Calculations on scheelite-type rubidium pertechnetate with QSGW yield a minimum direct band gap (QSGW) of 7.77 eV.
With r²SCAN, we obtain for Cs₂KMoF₆ (Fm-3m) (remark: the magnetic order is undecided) a largest site-resolved magnetic moment of 1.71 μ_B, a magnetization of 0.00 T and an energy of the lowest non-ferromagnetic order relative to the ferromagnetic state of 0.0 meV per magnetic atom.
With r²SCAN+U, we obtain for Na₂FeTeO₆ (P1) an E_form of -1.56 eV atom⁻¹.
Calculations on Mn₃O₇ (P-1) with r²SCAN+U yield a mass density of 4.06 g/cc and a decomposition energy ΔEd (compound minus competing phases) of 273 meV atom⁻¹.
With r²SCAN+U, we obtain for LiMnGaF₆ (P4₂nm) a computed Eg (direct) of 4.06 eV.
With GGA-PBEsol, we obtain for K₂NbP₂ (Ibam) (remark: the magnetic order is undecided) a largest site-resolved magnetic moment of 0.50 μ_B, a magnetization of 0.00 T, an absolute value of the spin polarization at EF of 0.0 % and an energy of the lowest non-ferromagnetic order relative to the ferromagnetic state of -2 meV per magnetic atom.
With r²SCAN+rVV10, we obtain for Au₂IBr (P-42₁m) a net spin moment of 0.00 Bohr magnetons per atom.
Calculations on YCuTe₂ (P3m1) with r²SCAN+rVV10 yield an E_form of -1.05 eV atom⁻¹.
Calculations on NbCo4Be2Si2 (I4/mmm) with r²SCAN yield a cell volume per atom of 10.5 Å³/atom.
Calculations on MoSbCl₈ (Immm) with r²SCAN+U+rVV10 yield a largest site-resolved magnetic moment of 1.37 μ_B, a magnetization of 0.00 T and an energy of the lowest non-ferromagnetic order relative to the ferromagnetic state of -43.3 meV per magnetic atom.
Calculations on LaPd2Si2 (I4/mmm) with r²SCAN yield a net spin moment of 0.00 Bohr magnetons per atom.
With r²SCAN, we obtain for diopside (CaMgSi2O6) (C2/c) a mass density of 3.27 g/cc, a decomposition energy ΔEd (compound minus competing phases) of -16 meV atom⁻¹ and an energy of cohesion of 6.21 eV atom⁻¹. Experimentally, CaMgSi2O6 (C2/c) has a density of 3.27 g/cm³ (diopside, mean value for mineral).
With r²SCAN, we obtain for LiHfIrPb (F-43m) a mass density of 14.06 g/cc, a decomposition energy ΔEd (compound minus competing phases) of 140 meV atom⁻¹ and an energy of cohesion of 5.02 eV atom⁻¹.
With HSE, we obtain for manganese hexafluorosilicate (R-3) a computed Eg (direct) of 6.87 eV and a mass density of 3.16 g/cc.
Calculations on K₂FeSe₂ (Ibam) with r²SCAN yield a largest site-resolved magnetic moment of 3.36 μ_B, a magnetization of 0.00 T and an energy of the lowest non-ferromagnetic order relative to the ferromagnetic state of -2 meV per magnetic atom.
With r²SCAN, we obtain for lithium metaaluminate (P4₁2₁2) a rigidity modulus of 54.7 GPa and a Young's modulus E of 139 GPa.
Calculations on sodium lanthanum oxide (R-3m) with GGA-PBE yield a mass density of 4.87 g/cc, a decomposition energy ΔEd (compound minus competing phases) of 46 meV atom⁻¹ and an energy of cohesion of 5.51 eV atom⁻¹.
Calculations on Ba2PbCoO6 (Fm-3m) with r²SCAN+U yield a mass density of 7.70 g/cc and a decomposition energy ΔEd (compound minus competing phases) of 127 meV atom⁻¹.
Calculations on MoBeB (P-6m2) with r²SCAN yield a mass density of 6.91 g/cc, a decomposition energy ΔEd (compound minus competing phases) of -16 meV atom⁻¹, an energy of cohesion of 5.61 eV atom⁻¹ and a N(EF) of 0.29 per eV per atom.
Calculations on potassium monoferrite (Cmcm) with r²SCAN+U yield a computed band gap of 3.53 eV.
With r²SCAN, we obtain for YMn₄Ag₃ (P4/mmm) an E_form of -0.06 eV atom⁻¹.
With GGA-PBE, we obtain for La₃Pu₂Sb₃ (P6₃/mcm) a mass density of 8.35 g/cc, a decomposition energy ΔEd (compound minus competing phases) of 89 meV atom⁻¹, an energy of cohesion of 4.30 eV atom⁻¹ and a N(EF) of 1.51 per eV per atom.
Calculations on lithium hexachloroindate (P1) with r²SCAN+rVV10 yield an E_form of -1.83 eV atom⁻¹.
Calculations on MnCo₂Ni (Fm-3m) with r²SCAN yield a largest site-resolved magnetic moment of 3.26 μ_B, a magnetization of 1.94 T, an absolute value of the spin polarization at EF of 70 % and an energy of the lowest non-ferromagnetic order relative to the ferromagnetic state of 134.3 meV per magnetic atom.
With HSE, we obtain for Ti5Sn2S12 (C2/m) a computed band gap of 0.73 eV.
With r²SCAN, we obtain for Li2PbO2 (Pmn21) a mass density of 5.99 g/cc.
Calculations on caesium tungstate (C2/m) with r²SCAN+rVV10 yield a net spin moment of 0.00 Bohr magnetons per atom.
Calculations on MnFeO₂ (C2/m) with r²SCAN+U yield a mass density of 5.57 g/cc and a decomposition energy ΔEd (compound minus competing phases) of 22 meV atom⁻¹.
With r²SCAN+rVV10, we obtain for K₃InBr₄ (Pm-3m) a cell volume per atom of 34.9 Å³/atom.
Calculations on Sr₂Mn₃Sb₂O₂ (I4/mmm) with r²SCAN yield a net spin moment of 0.00 Bohr magnetons per atom.
Calculations on Cs₂SrSnTe₄ (I-42m) with r²SCAN+rVV10 yield a cell volume per atom of 41.5 Å³/atom.
Calculations on SrMgP2O7 (P21/c) with r²SCAN yield a cell volume per atom of 12.7 Å³/atom. As measured, it has a volume of 12.72 Å³/atom (293 K, diffraction).